| Crystal | Symmetry | Case | Method | Longitudinal sound velocity v<sub>l</sub> (polycrystalline) [km/s] | v<sub>t</sub> (polycrystal) [km/s] | Debye characteristic temperature from elastic data [K] | observed |
|---|---|---|---|---|---|---|---|
| Cu | Fm-3m | - | CHGNet 0.3.0 (machine-learned potential) | 4.878 | 1.867 | 276.7 | longitudinal speed of sound = 4760 m/s (298 K, annealed), transverse speed of sound = 2325 m/s (293 K), Debye temperature = 343 K (calorimetric, low temperature) |
| Al | Fm-3m | - | PET-OMAD-S (machine-learned potential) | 6.884 | 3.667 | 482.3 | longitudinal speed of sound = 6300 m/s (mean value), transverse speed of sound = 3.04 km/s (298 K), Debye temperature = 428 K (compiled low-temperature limit) |
| LiRuIn<sub>2</sub> | Fm-3m | - | PET-MAD-S 1.6 (machine-learned potential) | 4.308 | 2.154 | 280.4 | - |
| GaSb | F-43m | same cell size and shape as InSb | PBEsol+D3(BJ) | 3.349 | 2.279 | 228.3 | unstrained GaSb (zincblende, F-43m): Debye temperature = 266 K (300 K) |
| rock salt SnSe | - | - | r2SCAN | 4.010 | 2.315 | 254.4 | SnSe (Pnma): longitudinal speed of sound = 2730 m/s (ultrasonic pulse echo), transverse speed of sound = 1250 m/s (ultrasonic pulse echo), Debye temperature = 189 K (polycrystal, calorimetric, T^3 term of the low-temperature heat capacity) |
| Al<sub>3</sub>PAs<sub>2</sub> | Imm2 | - | PBE | 6.324 | 3.624 | 424.1 | - |
| spinel-type HgAl<sub>2</sub>Se<sub>4</sub> | - | - | PET-OMAD-S (machine-learned potential) | 4.279 | 2.253 | 264.8 | - |
| NbMo<sub>7</sub> | Im-3m | - | MACE-MPA-0 (machine-learned potential) | 6.667 | 3.292 | 436.5 | - |
| Sr<sub>2</sub>PbSnO<sub>6</sub> | Fm-3m | - | MACE-MPA-0 (machine-learned potential) | 5.212 | 2.421 | 330.3 | - |
| CdSe | Fm-3m | - | MACE-MPA-0 (machine-learned potential) | 3.701 | 1.978 | 229.1 | CdSe (P63mc): longitudinal speed of sound = 3.86 km/s (300 K), transverse speed of sound = 1.59 km/s, Debye temperature = 181 K |
| SnS | P6<sub>3</sub>/mmc | - | LDA | 4.100 | 2.132 | 247.9 | SnS (Pnma): longitudinal speed of sound = 3715 m/s, or 3.715 km/s (ultrasonic pulse echo), transverse speed of sound = 1701 m/s (ultrasonic pulse echo); SnS (phase not stated): Debye temperature = 270 K (80 K) |
| GeZrO3 | Pm-3m | on the lattice of SnZrO3 | MACE-MPA-0 (machine-learned potential) | 6.340 | 2.781 | 381.7 | - |